According to r2SCAN, C3NTi4 (Pm-3m, #221) has an average volume per atom of 9.9 Å^3/atom. At the r2SCAN level, Au8S (F-43m) (at 4 GPa) shows an average volume per atom of 19.1 Å^3/atom. According to PBEsol, MgSnN2 (P3m1) (at 16 GPa) has an average volume per atom of 12.7 Å^3/atom. Measurements on unstrained InTe (Fm-3m) find a volume of 29.22 Å³/atom (diffraction). According to PBE+D3, InTe (C2/m) (-0.75% biaxial strain in the (001) plane) (remark: doubtful: it relaxed to a cell whose proportions differ from the given one's by over 8%) has an average volume per atom of 33.3 Å^3/atom. At the PBEsol level, CaCu5 (P6/mmm, #191) shows an average volume per atom of 14.5 Å^3/atom. According to PET-OMat-S (machine-learned potential), ordered Sn0.3Si0.7 (R3m, #160) (-0.8% equibiaxial strain in (0001)) has an average volume per atom of 24.4 Å^3/atom. In experiments on GeO2 (P3221), the volume is 13.53 Å³/atom (diffraction). At the SevenNet-0 (machine-learned potential) level, alpha-quartz GeO2 shows an average volume per atom of 14.3 Å^3/atom. At the MACE-MPA-0+D3(BJ) (machine-learned potential) level, K6NbO16Ta (C2, #5) (-1% equibiaxial strain in (001)) shows an average volume per atom of 15.5 Å^3/atom. At the rev-vdW-DF2 level, Mg2CuGeO4 (Cm) (+0.75% uniaxial strain along [001]) shows an average volume per atom of 10.5 Å^3/atom. Measurements on unstrained Pd5In3 (Pbam) find a volume of 16.35 Å³/atom (diffraction). At the PBE level, Pd5In3 (Pbam) (+1% biaxial strain in the (010) plane) shows an average volume per atom of 17.4 Å^3/atom. At the WC level, Ba2O6SnTi (Fm-3m, #225) shows an average volume per atom of 13.4 Å^3/atom. At the LDA level, BiC2V (P63mc, #186) (-2.4% equibiaxial strain in (0001)) shows an average volume per atom of 16.0 Å^3/atom. At the RPBE level, Fe3Mn (P4/mmm, #123) (-1% equibiaxial strain in (110)) shows an average volume per atom of 11.4 Å^3/atom. According to PBEsol, L12 Cu3Pt has an average volume per atom of 12.3 Å^3/atom. At the PBEsol level, ordered Ga0.5Al0.5N (P3m1, #156) shows an average volume per atom of 10.9 Å^3/atom. According to LAK, ordered InP0.25As0.75 (Cm, #8) has an average volume per atom of 29.1 Å^3/atom. According to PBEsol, BaCl2CuF2 (R-3m, #166) has an average volume per atom of 22.7 Å^3/atom. Experiment gives Si3N4 (P63/m) a volume of 10.40 Å³/atom (295 K, diffraction). According to LDA, willemite-II Si3N4 (I-43d) has an average volume per atom of 9.4 Å^3/atom. At the r2SCAN level, Sr2HfTiO6 (P4/mmm) shows an average volume per atom of 12.9 Å^3/atom. According to PET-MAD-S 1.6 (machine-learned potential), C7Nb3Ta4 (R-3m, #166) (+3% equibiaxial strain in (0001)) has an average volume per atom of 11.6 Å^3/atom. At the PBE level, ZrHfO4 (P-4m2) shows an average volume per atom of 11.4 Å^3/atom. When unstrained Se2Ta (P63/mmc) is measured, the volume is 21.58 Å³/atom (diffraction). At the PBE+D3(BJ) level, 1T-Se2Ta (-3% equibiaxial strain in (0001)) shows an average volume per atom of 20.0 Å^3/atom. In the lab, ClK (Fm-3m) shows a volume of 31.08 Å³/atom (298 K, diffraction). According to PBE, rock-salt ClK (Fm-3m, #225) has an average volume per atom of 32.5 Å^3/atom. According to PBE, LaO6Pb2Ta (C2/m, #12) has an average volume per atom of 15.9 Å^3/atom.